DFT results

| Crystal | Symmetry | System | Method | Remark | Computed band gap Eg [eV] | experimental value |
|---|---|---|---|---|---|---|
| trigonal ordered W₀.₅Mo₀.₅SiC₂ | P3m1, no. 156 | (11-20) slab, 6.2-Å-thick slab | r2SCAN | - | 0.00 | - |
| orthorhombic VNi₃ | Pmmn, no. 59 | (001) slab, 8.7-Å-thick slab | HSE06 | - | 0.00 | - |
| TaW3Mo8 | Immm | (001) surface, 14.2 Å film | MS-B86bl | - | 0.00 | - |
| Sc₂N | - | (001)-oriented film, thickness of about 7 Å, with substitution of the outermost Sc by Al | r2SCAN | - | 0.00 | - |
| rhombohedral La₂Sc | R32, no. 155 | - | HSE12s+SOC | - | 0.00 | - |
| monoclinic Mg₆Si₂SO | C2/m, no. 12 | - | M06-SX | - | 0.45 | - |
| tetragonal TiTa₄Mo₅ | P4/mmm, no. 123 | (110) slab, 4.5-Å-thick slab | HISS | - | 0.00 | - |
| rutile RuO₂ | - | - | r2SCAN | - | 0.00 | band gap 0 eV (a metal, no gap) |
| tetragonal TaRu₅Si₄ | P4/mmm, no. 123 | (101) slab, 5.7-Å-thick slab | HSE06 | - | 0.00 | - |
| monoclinic ordered ZrSe₁.₅Te₀.₅ | C2/m, no. 12 | isolated sheet, 1 ML | MS-B86bl | - | 0.16 | - |
| InTaO4 | C2/m | - | HSEsol | - | 5.09 | - |
| TaMoSe4 | Cm | - | HSE06+D3(BJ) | - | 0.00 | - |
| orthorhombic NbFeGe | Pnma, no. 62 | - | PBEsol+SOC | - | 0.00 | - |
| Pt2Cu | P63/mmc | - | SCAN+rVV10 | - | 0.00 | - |
| orthorhombic Ag₂CuAl₄ | Imm2, no. 44 | (110) slab, 11.3-Å-thick slab | r2SCAN+D3(BJ) | - | 0.00 | - |
| tetragonal SrRhAuGa₂ | P4/nmm, no. 129 | (110) slab, 4.4-Å-thick slab | rev-vdW-DF2 | - | 0.00 | - |
| trigonal Sc₃NiAu₂ | P-3m1, no. 164 | (10-10) slab, 8.0-Å-thick slab | HSE06 | - | 0.00 | - |
| tetragonal Rb₂AgBiCl₆ | I4/m, no. 87 | (100) slab, 14.6-Å-thick slab | HSE06 | - | 3.29 | - |
| InSnSb | P3m1 | (11-20) surface, 4.3 Å film | HISS+SOC | doubtful | 0.34 | - |
| Mg3CdZnS3Se2 | Cm | - | r2SCAN | - | 2.70 | - |
| trigonal HfNbInC | P-3m1, no. 164 | - | r2SCAN | - | 0.00 | - |
| BaAuSn3 | I4mm | (100) surface, 7.5 Å film | r2SCAN | - | 0.00 | - |
| tetragonal Ir₂CuO₆ | P4₂/mnm, no. 136 | - | HSE06 | - | 0.00 | - |
| WPt2 | - | (010) film, about 8 Å thick, with Au for the outermost Pt | r2SCAN | - | 0.00 | - |